Q: What does r2SCAN+U give for Mg4FeO5 in R-3m?
A: The V/N is 9.5 Å3/atom.

Task: estimate the r2SCAN+rVV10 result for CuAuI2 in P-42m.
Answer: V/N 30.0 Å3/atom

Q: What does HSE give for copper cyanide in R3m?
A: The calculated energy band gap is 4.58 eV.

Q: What does r2SCAN+rVV10 give for VSCl in Pmmn?
A: The maximum atomic magnetic moment μ_max is 1.76 Bohr magnetons, the saturation magnetization is 0.39 T and the ferromagnetic stabilization energy relative to the lowest competing magnetic order is 2.9 meV per magnetic atom.

Q: What does r2SCAN+rVV10 give for H4Si6CO12 in R-3m?
A: The V/N is 17.2 Å3/atom.

Q: What does r2SCAN+rVV10 give for Mn5As2Se2 in P3m1?
A: The V/N is 22.4 Å3/atom.

Q: What does r²SCAN give for CsK2Ag3P2 in R-3m?
A: The formation energy from the elements is -0.43 eV per atom.

Q: What does HSE give for NaTaN2 in R-3m?
A: The calculated minimum direct band gap is 2.92 eV.

Q: What does r2SCAN with spin-orbit coupling give for ZnBeSe2 in I-42d?
A: The r2SCAN+SOC band gap is 3.02 eV.

Task: estimate the r²SCAN result for CaScPd6Ge in R-3m (nonmagnetic calculation).
Answer: formation energy from the elements -0.71 eV per atom

Q: What does evGW0 from PBE give for PbReO4F in P2_1?
A: The lowest direct quasiparticle bandgap at the evGW₀ level is 6.05 eV.

Q: What does r2SCAN+rVV10 give for CuHgInI6 in C2?
A: The V/N is 44.9 Å3/atom.

Task: estimate the r2SCAN+U result for ZnMnO2 in Cm.
Answer: formation energy from the elements -1.83 eV per atom

Task: estimate the r2SCAN+D4 result for LaAcMo2N6 in Pm.
Answer: net spin moment 0.00 μB per atom

Q: What does r²SCAN give for Tm3Mg5Ir8 in Pm-3m?
A: The formation energy from the elements is -0.60 eV per atom.

Q: What does r2SCAN+rVV10 give for AgGaSe2 in P-4m2?
A: The V/N is 24.4 Å3/atom.
Measurements on AgGaSe2 (I-42d) find a volume of 24.26 Å³/atom (diffraction).

Q: What does r2SCAN+rVV10 give for AgPb2AuI6 in Pm?
A: The net spin moment is 0.00 μB per atom.

Q: What does HSE give for CaCdB2O5 in P1?
A: The calculated energy band gap is 4.92 eV.

Q: What does GGA-PBE give for YTiBSe in P63mc?
A: The shear modulus is 64 GPa and the tensile modulus is 158 GPa.

Q: What does GGA-PBE give for gadolinium orthochromite in Pnma?
A: The net spin moment is 0.00 μB per atom.

Q: What does r²SCAN give for BaMo2Ge2 in I4/mmm?
A: The formation energy from the elements is -0.18 eV per atom.

Task: estimate the r2SCAN+U result for BaFeO3 in Cm.
Answer: net spin moment 0.00 μB per atom
Measurements on BaFeO3 (cubic perovskite, Pm-3m) find a saturation moment per atom of 0.7 μB (powder, in a saturating field, magnetisation).

Q: What does r2SCAN+U give for Ba2CoNbO6 in I4/mmm?
A: The net spin moment is 0.00 μB per atom.

Q: What does HSE give for LiTlZnSe2 in P3m1?
A: The calculated energy band gap is 1.52 eV.

Q: What does BEEF-vdW against the same mixture give for PmMg15Sn8 in F-43m (compare: mixture)?
A: The BEEF-vdW energy relative to the mixture of competing phases is 43 meV/atom.

Task: estimate the PBEsol+DMFT at 600 K result for BaRu2O6 in P-31m (double counting: following, kelvin: 600).
Answer: spectral weight on magnetic ions normalised to the total at the poorer edge of the DMFT energy gap, assigned 0 if there is no gap or a broad band sets it 0.0 %

Task: estimate the HSE result for BiSbTeSe2 in R3m.
Answer: calculated minimum direct band gap 1.04 eV
When BiSbTeSe2 (alloy, R-3m) is measured, the band gap is 0.16 eV (300 K, onset of infrared transmittance).

Task: estimate the r²SCAN result for LiAgZn2F6 in Immm.
Answer: ρ 5.19 g/cc, energy above the lowest-energy combination of other phases 39 meV/atom and cohesive energy E_c 3.65 eV per atom

Q: What does r²SCAN give for K2PtCl6-type potassium hexahydridosilicate?
A: The ρ is 1.60 g/cc, the energy above the lowest-energy combination of other phases is -84 meV/atom and the cohesive energy E_c is 2.52 eV per atom.

Task: estimate the r²SCAN result for LuVOs2 in Pm-3m.
Answer: ρ 15.88 g/cc, energy above the lowest-energy combination of other phases 142 meV/atom, cohesive energy E_c 6.57 eV per atom and total DOS at the Fermi energy 0.19 per eV per atom

Q: What does r²SCAN give for MnCo2PdN in P4/mmm?
A: The V/N is 11.4 Å3/atom.

Q: What does r²SCAN give for BaPdIn2 in Cmcm?
A: The compression modulus is 45 GPa.